First-principles data

Task: estimate the r2SCAN result for tetragonal NiMgSi [P4/nmm] (remark: without LO-TO splitting).
Answer: top optical phonon 352 cm-1

Task: estimate the PET-MAD-S 1.6 (machine-learned potential) result for ilmenite zinc tin trioxide (uniaxial strain ∥ [0001]: +2.4%).
Answer: energy relative to the unstrained cell 3.666 meV/atom and uniaxial stress, positive in tension 4.302 GPa

Task: estimate the MS-B86bl result for monoclinic Cd2ZnC3N6 [C2/m].
Answer: volume 13 Å³/atom

Task: estimate the PBEsol result for ZrAuCuAl [F-43m].
Answer: energy of formation -0.5 eV/atom

Task: estimate the optB88-vdW result for orthorhombic silicon(IV) oxide (SiO2) [C2221] (uniaxial strain ∥ [001]: +3%).
Answer: energy relative to the unstrained cell 2.786 meV/atom and uniaxial stress, positive in tension 1.726 GPa

Q: What does PET-OMAD-S (machine-learned potential) give for rhombohedral SnGe6C [R3m]?
A: The volume is 21 Å³/atom.

Q: What does SevenNet-l3i5 (machine-learned potential) give for orthorhombic W2AlC2 [Immm] (remark: doubtful: it relaxed to a cell whose proportions differ from the given one's by over 8%)?
A: The volume is 12 Å³/atom.

Task: estimate the PBEsol result for monoclinic ZrHfCa2As4 [P2/m] (remark: without LO-TO splitting).
Answer: top optical phonon 241 cm-1

Task: estimate the rMS-RPBEl result for ZrGa2 [P6/mmm].
Answer: volume 18 Å³/atom
Experimentally, ZrGa2 (Cmmm) has a volume of 17.69 Å³/atom (diffraction).

Q: What does TPSS give for tetragonal ordered Mg0.5Cd0.5S [P-4m2] ((001) plane strained biaxially by -1.2%)?
A: The volume is 24 Å³/atom.

Q: What does optB88-vdW give for AlSb [F-43m] (at 1 GPa)?
A: The theoretical smallest direct gap is 1.490 eV.
In experiments on AlSb (F-43m) at ambient pressure, the smallest direct gap is 2.3 eV (300 K).

Q: What does N12 give for tetragonal CuNa4KO2Se [P4/mmm] (uniaxial strain ∥ [001]: -3%) (remark: without LO-TO splitting)?
A: The top optical phonon is 689 cm-1.